Calculated properties

## defect chalcopyrite cadmium indium telluride
r2SCAN+rVV10 results
BTE-calculated LTC along the a axis at 300 K using r2SCAN: 2.57 W/m-K
lattice thermal conductivity along the b axis at 300 K (BTE, r2SCAN): 2.57 W/m-K
κL along c at 300 K (r2SCAN-BTE): 2.84 W/m-K
Λ at κ_cum/κL = 0.5 (r2SCAN phonon BTE, 300 K): 54.7 nm
lattice contribution to the thermal conductivity at 300 K (directional average, single isotope per element, r2SCAN + BTE): 2.69 W/m-K
four-phonon contribution to the total scattering rate of heat-carrying phonons at 300 K (BTE, r2SCAN): 13.2 %
experimental value: thermal conductivity 1.2 W/(m K) (300 K)

## calcite-type ScBO3 [R-3c]
r2SCAN results
net spin moment: 0.00 Bohr magnetons per atom

## FeB-type titanium monosilicide [Pnma]
r2SCAN results
ratio of the second-largest to the largest principal plasma energy: 0.98
planar-surface αs: 45 %
daylight transmittance at a film thickness of 10 nm: 27 %
plasmonic FOM (−Re ε/Im ε) at 633 nm: 0.00
reflectance R at λ = 633 nm: 52 %
polarised reflectance contrast ΔR at 633 nm: 1 points

## Rh4MgSc3 [Im-3m], (2 1 1)-oriented surface
r2SCAN results
surface energy γ: 2.01 J/m^2

## CuLaBaTe3 [Pnma]
r2SCAN results
K0: 34 GPa

## Sr2ZnGe2OS6 [P-421m]
r2SCAN+rVV10 results
crystallographic density Dx: 3.62 g/cm³
energy relative to competing phases: -40 meV atom⁻¹
cohesive energy per atom: 4.38 eV atom⁻¹
experimental value: density 3.588 g/cm³ (tetragonal, calculated from X-ray cell)

## Li2B2S5 [C2/c]
r2SCAN+rVV10 results
shear modulus: 44 GPa
Young modulus: 106 GPa

## SrHfO3 [Pnma]
r2SCAN+rVV10 results
shear modulus: 97 GPa
Young modulus: 245 GPa
experimental value: shear modulus 87.9 GPa (orthorhombic perovskite, ceramic, 298 K, 91% dense, ultrasonic pulse-echo), Young's modulus 220 GPa (orthorhombic perovskite, ceramic, 298 K, 91% dense, ultrasonic pulse-echo)

## Co3Zn2O8 [P63mc]
r2SCAN results
crystallographic density Dx: 5.69 g/cm³
energy relative to competing phases: 44 meV atom⁻¹
cohesive energy per atom: 4.33 eV atom⁻¹

## aluminum diboride [P6/mmm]
PBEsol results
electrical resistivity at 300 K: 3.6 uOhm cm

## calcium scandate [Pnma]
r2SCAN0 results
net spin moment: 0.00 Bohr magnetons per atom

## MgHf3N4 [Pm-3m]
r2SCAN results
net spin moment: 0.00 Bohr magnetons per atom